Simulation summary

ZrWS<sub>4</sub> (P2/m, No. 10)
functional: LDA
computed band gap: 0.00 eV

La<sub>2</sub>RhPt<sub>3</sub>Sn<sub>4</sub> (P-4m2, No. 115)
functional: r2SCAN+rVV10
remark: doubtful
average DOS within approximately ±0.2 eV of the Fermi level: 0.576 states/eV per atom

87R-SiC (R3m), -2.4% biaxial strain in the (11-20) plane
functional: PBEsol
atomic volume: 9.9 Å³ per atom
experiment: unstrained SiC (R3m): volume 10.34 Å³/atom (diffraction)

CaPdSn2 (Cmcm), at 2 GPa
functional: PBEsol
average DOS within approximately ±0.2 eV of the Fermi level: 0.337 states/eV per atom

NbC (P6<sub>3</sub>/mmc, No. 194)
functional: HISS
atomic volume: 10.9 Å³ per atom
experiment: NbC (Fm-3m): volume 11.16 Å³/atom (diffraction)

SiSe<sub>2</sub> (Fd-3m, No. 227)
functional: TASK
average DOS within approximately ±0.2 eV of the Fermi level: 0.671 states/eV per atom

Pb<sub>2</sub>FeNbO<sub>6</sub> (Fm-3m, No. 225), +0.8% uniaxial strain along [110]
functional: r2SCAN
remark: not the ground state
atomic volume: 12.8 Å³ per atom

BiCrBr<sub>6</sub> (C2, No. 5)
functional: rVV10
net magnetic moment μ: 0.38 μ_B/atom

LiAg<sub>2</sub>PSe<sub>4</sub> (I-4, No. 82)
functional: PBEsol
computed direct band gap: 1.001 eV

Au<sub>3</sub>Li<sub>7</sub> (C2/m, No. 12)
functional: HISS
computed band gap: 0.00 eV

KBa2BiO5 (Immm)
functional: MACE-MPA-0 (machine-learned potential)
G<sub>H</sub>: 28.75 GPa
Young's modulus E in the Hill approximation: 75.25 GPa
Hill-averaged Poisson ratio: 0.308
polycrystalline longitudinal elastic wave velocity v<sub>l</sub>: 4.307 km/s
aggregate shear-wave velocity V<sub>S</sub>: 2.267 km/s
Debye temperature Θ<sub>D</sub> from the average sound velocity: 278.6 K

Hf<sub>2</sub>Ni<sub>3</sub>CuGa<sub>2</sub> (P3m1, No. 156), -0.75% uniaxial strain along [0001]
functional: PBEsol
atomic volume: 14.0 Å³ per atom

MgHgGe<sub>2</sub>P<sub>4</sub> (I-4, No. 82)
functional: r2SCAN
CBM effective mass: 0.13 mₑ

PdNiAu<sub>6</sub> (I4/mmm, No. 139), -1% biaxial strain in the (001) plane
functional: PET-OMat-S (machine-learned potential)
atomic volume: 16.7 Å³ per atom

Fe<sub>7</sub>SnAl<sub>4</sub> (P-3m1, No. 164)
functional: HSE06
average DOS within approximately ±0.4 eV of the Fermi level: 0.276 states/eV per atom
spin polarization near E<sub>F</sub>: -36.61 %
largest atomic spin magnetic moment: 3.020 μ_B

Sr<sub>2</sub>Zn<sub>2</sub>GeSn (P-6m2, No. 187)
functional: PBEsol
atomic volume: 25.6 Å³ per atom

W<sub>2</sub>RuNi<sub>2</sub>Si<sub>4</sub> (P3m1, No. 156)
functional: HSE06
atomic volume: 14.6 Å³ per atom

Cd<sub>4</sub>BeS<sub>5</sub> (R3m, No. 160)
functional: HSE06
computed direct band gap: 2.361 eV

MgCdZnSe<sub>2</sub>S (P1, No. 1), P1 order with 56% unlike pairs
functional: SevenNet-l3i5 (machine-learned potential)
B<sub>0</sub>: 50 GPa

orthorhombic perovskite BaTiO<sub>3</sub>, +4.5% shear strain between [010] and [100]
functional: r2SCAN
computed direct band gap: 2.973 eV
experiment: unstrained BaTiO3 (tetragonal, P4mm): smallest direct gap 3.05 eV (single crystal, 298 K, from k^2 extrapolation, optical absorption edge)

Sn<sub>5</sub>S<sub>6</sub>Te<sub>4</sub> (P3m1, No. 156), +0.8% biaxial strain in the (0001) plane
functional: rev-vdW-DF2
remark: doubtful
E<sub>strain</sub>: 0.822 meV per atom

rutile SnO2 (P42/mnm), +3% biaxial strain in the (100) plane, other dimensions held
functional: WC
E<sub>strain</sub>: 27.66 meV per atom
direction-averaged in-plane stress σ<sub>ip</sub> (positive for tension): 10.96 GPa

Na<sub>3</sub>Mn<sub>2</sub>BiO<sub>6</sub> (C2/m, No. 12), at 10 GPa
functional: r2SCAN+rVV10
net magnetic moment μ: 0.00 μ_B/atom

Ti3Pb5 (Pmmm)
functional: PET-OMat-S (machine-learned potential)
remark: without LO-TO splitting
highest phonon wavenumber at q = 0 (without LO–TO splitting): 222 cm-1

ScSeCl (Pmmn)
functional: optPBE-vdW
lowest zone-centre optic mode frequency (negative when imaginary): 83.11 cm-1

TlCdSbBr6 (P312)
functional: LDA
m<sub>h</sub>* (harmonic average over directions): 2.002 mₑ

Mg<sub>2</sub>GeSe<sub>4</sub> (Fd-3m, No. 227), -0.75% biaxial strain in the (001) plane
functional: LC-ωPBE
atomic volume: 21.8 Å³ per atom

CoNiGa2 (P4/mmm), P4/mmm order with 11% unlike pairs
functional: vdW-DF
computed band gap: 0.00 eV

Ba<sub>7</sub>Sb<sub>3</sub>N<sub>2</sub> (I4/mmm, No. 139), at 1.5 GPa
functional: SG4
atomic volume: 32.6 Å³ per atom

Ca<sub>2</sub>CrO<sub>4</sub> (I4/mmm, No. 139), spins alternating (110) planes
functional: r2SCAN
net magnetic moment μ: 0.00 μ_B/atom

Cs<sub>2</sub>BaPb<sub>2</sub>Te<sub>4</sub> (C2/m, No. 12)
functional: r2SCAN
CBM effective mass: 0.30 mₑ

HgSe (I-43m, No. 217)
functional: PBEsol
computed direct band gap: 0.301 eV
experiment: HgSe (F-43m): band gap 0.0 eV (zero-gap material)